1. O3SrTi [R-3], (11-20) face, 8.0 Å thick layer: PBEsol valence band maximum below the vacuum level 5.91 eV [experimental value: O3SrTi (cubic perovskite, Pm-3m): ionisation energy = 7.5 eV ((001) face, photoelectron spectroscopy)]
2. BrCoSe [C2/m]: rVV10 directionally averaged hole effective mass (harmonic mean) 1.558 m₀, G_VRH 19.46 GPa, E_Hill 49.95 GPa, ν_VRH 0.283